PBEsol run on Fe3Pd2Ni intermetallic (Imma), +1.6% isotropic strain within the (001) plane finished: longest Fe bond length in the first coordination shell = 2.733 Å, lattice strain Δd/d_0 of the (001) planes = -1.976 %
PBEsol run on USbTe (I4/mmm) finished: calculated E_gap = 0.0 eV [experimental value: USbTe (P4/nmm): band gap = 0 eV (a metal, no gap)]